Ba2GaTaO6 [Fm-3m]; MACE-MPA-0 (machine-learned potential); K0 146 GPa
TaGe [Fdd2]; r²SCAN; DOS near EF (about ±0.4 eV) 0.762 states/eV per atom
AgCuAl2Te4 [I-4], +2% biaxial strain in the (100) plane; r²SCAN (remark: without LO-TO splitting); top zone-centre optical mode 315 cm-1
MgScZr2 [P4mm]; GGA-PBEsol (remark: without LO-TO splitting); top zone-centre optical mode 234 cm-1
Ta2W2Ti [I4mm]; EAM (force field); stiffness matrix element C44 112.8 GPa; polycrystalline Poisson's ratio ν (Hill average) 0.311; vL (polycrystal) 4.628 km s⁻¹; vt (polycrystal) 2.422 km s⁻¹; elastic-constant Debye temperature TD 314.1 K
Na2Ag2TiSe4 [C222]; GGA-PBEsol; calculated band-gap energy 0.99 eV
GaAl2P3 [Imm2], -2% uniaxial strain along [100]; r²SCAN; maximum distance from Al to its first-shell neighbors 2.366 Å; ⟨ε⊥⟩ 0.470 %
CoNiGeSi3 [R3m], +1.6% uniaxial strain along [0001], other dimensions held; GGA-PBEsol; softest optical mode frequency at q = 0 (negative if unstable) 102.9 cm-1
CuAu-I-type PtMn, +1.6% uniaxial strain along [001], other dimensions held; GGA-PBEsol; E(ε) − E(0) 3.163 meV per atom; uniaxial tensile stress (negative in compression) 4.664 GPa
Ti2ZnGa [P4/mmm]; r²SCAN; ρ 6.267 g cm⁻³; mean nearest-neighbour distance 2.778 Å; a-axis lattice constant 2.796 Å; lattice constant c 7.825 Å; mean distance d_avg of the 12 nearest atoms from the Ga site 2.782 Å
Ba6ZrTe3Se5 [Fmm2]; GGA-PBEsol; softest optical mode frequency at q = 0 (negative if unstable) 37.24 cm-1; ⟨ε∞⟩ 6.070; directionally averaged long-wavelength refractive index 2.464
Li2ZnSiS2Te2 [C2]; vdW-DF-C09; hole conductivity effective mass (directional harmonic mean) 1.112 m_0
W3MoS4O4 [Pm]; r²SCAN (remark: doubtful: it includes the strain energy of another functional's geometry); energy of mixing ΔE_mix (reference states: W3MoS8 and W3MoO8, both in space group Pmm2) 46.20 meV per atom
CoGe (cobalt monogermanide) [Pnma], -3% biaxial strain in the (010) plane; r²SCAN; softest optical mode frequency at q = 0 (negative if unstable) 106.2 cm-1
HfNbCu [P4/nmm]; HSE; formation energy from the elements -0.09 eV per atom
CsLuSeTe [R3m]; r²SCAN; static dielectric constant κ 12.0
Ba2Sn3O8 [C2/m], -1.5% biaxial strain in the (001) plane; HISS; calculated Eg (direct) 5.547 eV; E(ε) − E(0) 3.397 meV per atom; mean in-plane stress (negative in compression) -2.319 GPa
BaLuO6I [P312]; B3LYP; calculated band-gap energy 4.38 eV
LaAlO3 (LAO) [Imma]; r²SCAN; V/N 10.9 Å³/atom; vs measured: LaAlO3 (Pm-3m): volume 11.08 Å³/atom (diffraction)
PbS2 (lead(IV) sulfide) [Pnnm]; optB88-vdW; softest optical mode frequency at q = 0 (negative if unstable) -28.31 cm-1
Pt2SSe2Te [P3m1]; BEEF-vdW (remark: without LO-TO splitting); top zone-centre optical mode 277 cm-1
ZnAg2SiTe4 [I-42m]; r²SCAN (remark: without LO-TO splitting); top zone-centre optical mode 344 cm-1
PdGe (palladium monogermanide) [P213], at 5 GPa; PET-OMAD-S (machine-learned potential); V/N 14.8 Å³/atom; vs measured: PdGe (Pnma) at ambient pressure: volume 15.75 Å³/atom (diffraction)
CdClI [P3m1]; r2SCANh; calculated Eg (direct) 3.123 eV
Cd2SnSiAs4 [I-4]; HISS; calculated Eg (direct) 1.292 eV; hole conductivity effective mass (directional harmonic mean) 0.187 m_0
Ba3Ti2O7 [Fmm2], -1.5% uniaxial strain along [010]; r²SCAN; static dielectric constant κ 30.7
rock salt zirconium monoxide [Fm-3m]; r²SCAN (remark: without LO-TO splitting); top zone-centre optical mode 396 cm-1
Ba2Cd2As2O [I4/mmm], on the lattice of Ba2Mg2As2O; GGA-PBEsol (remark: without LO-TO splitting); top zone-centre optical mode 455 cm-1
RbNaTeBr6 [P312]; PBEsol+D4 (remark: without LO-TO splitting); top zone-centre optical mode 202 cm-1
Ta6C5 [C2/m], +2% biaxial strain in the (001) plane; HSE; calculated band-gap energy 0.00 eV
TiN (titanium mononitride), -2% biaxial strain in the (111) plane; GGA-PBEsol (remark: without LO-TO splitting); top zone-centre optical mode 566 cm-1
Ba2MnTeO6 [Fm-3m]; GGA-PBEsol (remark: not the ground state); V/N 13.6 Å³/atom; vs measured: volume 13.91 Å³/atom (diffraction)